DFT results

With ωB97M-V/SMD//B3LYP-D4, we obtain for the first Si-O hydrolysis transition state (SiO2 cluster model Si(OH)3-OSi(OH)3, aqueous) (3 further explicit waters, in pure water, associative path; at this point: Si-O forms and 2 H transfers) a Si-O WBO (bond to leaving group) of 0.63, an intrinsic atomic orbital partial charge on the central silicon atom of 1.87 e, a leaving O atom charge (IAO) of -1.03 e and a Wiberg index for the partially formed Si-O bond of 0.52.

Calculations on the reaction [C6H5S]* + MoO2Cl2 → Cl* + [C6H5S]MoO2Cl at a full inhibitor layer of benzenethiol (bound by PhSH + OH* → C6H5S* + H2O; 2.7 per nm²), less one molecule per cell, on amorphous Al2O3 film surface with an areal OH density of 7.2/nm² (lateral cell area 1.11 nm², under 10 Pa of gas) with transition-state theory on r²SCAN+rVV10 (remark: not checked against measurements; from a constrained structure, not a true saddle; one patch of a glass that a learned potential made; the slab has a lower form; the true top may be higher; with estimated vibrations) yield a log10 of the net turnover frequency in s⁻¹ at 250 °C, neglecting competing reactions of 4.0, a log10 of the net turnover frequency in s⁻¹ at 400 °C, neglecting competing reactions of 3.3 and a log10 of the net turnover frequency in s⁻¹ at 550 °C, neglecting competing reactions of 2.7.

With r²SCAN (VASP), we obtain for Sn_Si at the (4,4) quadruple Shockley stacking fault (4SSF) on (0001) in silicon carbide (P63mc, #186) (4H polytype, Zhdanov notation read towards the Si face, charge state 0) a net atomic charge of Sn from Bader analysis, site nearest the fault plane of 1.5 e, a d_min(Sn–C) at the site closest to the fault plane of 2.087 Å, a distance of the Sn atom from its nominal position when occupying the site nearest the fault plane of 0.00 Å, a net atomic charge of Sn from Bader analysis, far from the fault of 1.5 e, a smallest tin–carbon separation well away from the fault of 2.087 Å and a Sn off-site displacement (far from the fault plane) of 0.00 Å.

Calculations on an In atom (neighbours O at 2.17, 2.20, 2.23, 2.27, 2.30 and 2.39 Å; H at 1.97 Å; nearest metal In at 3.28 Å; 1.97 Å from the defect) at an O vacancy holding two H (charge 0; as two H on metals; the missing O was bonded to 3 In; nearest metals In at 1.9 Å, In at 2.1 Å, In at 2.1 Å, In at 3.7 Å and In at 3.7 Å) in amorphous In-Ga-O with In:Ga = 3:1 with LAK on r²SCAN geometries (remark: such values missed their lab check, which had only other elements; a learned potential made the glass) yield a nuclear quadrupole interaction constant C_Q(¹¹⁵In) of 76 MHz and an asymmetry parameter η of the electric field gradient tensor of 0.89.

Calculations on a Ga atom (bonded to 4 O; 2.77 Å from the defect) at interstitial H (charge +1; as a hydroxyl; nearest metals Ga at 2.3 Å, Ga at 2.3 Å, Ga at 2.8 Å, Ga at 2.8 Å and Ga at 3.2 Å) in Ga2O3 in the amorphous state with r2SCAN (remark: not checked against measurements; a learned potential made the glass; without the cell's charged background, about 0.2 eV higher per unit of positive charge; with the core hole its sign may differ) yield an initial-state chemical shift of the Ga 1s binding energy from its mean in the defect-free film of -0.06 eV and a Ga 1s binding energy shift in the initial-state approximation, relative to the same atom without the defect of 0.12 eV.

With r2SCAN, we obtain for an extra Sr atom in amorphous fluorosilicate glass (SiOF) with 7% F (q = +2, average of the lowest-energy sites of the cells) (remark: the glass is a bond-switching model) a Sr Bader charge of 1.78 e and a net magnetic moment (spin) of 0 Bohr magnetons.

With PBEsol, we obtain for AuCu3-type YTl3 (Pm-3m, #221) a unit-cell edge length a of 4.677 Å. When it is measured, a = 4.678 Å (experimental value quoted from Havinga et al. 1970).

With r²SCAN+rVV10, we obtain for TiO2 in the rutile structure (coherent (001) film in the I212121 phase at +0.5% biaxial strain, ideal rutile axes chosen so that a ≤ b) (remark: not checked against measurements; its symmetry isn't settled) a lattice parameter along the a axis of 4.607 Å, a unit-cell dimension b of 4.607 Å, a unit-cell edge length c of 2.942 Å and a V_cell/Z of 31.21 Å³.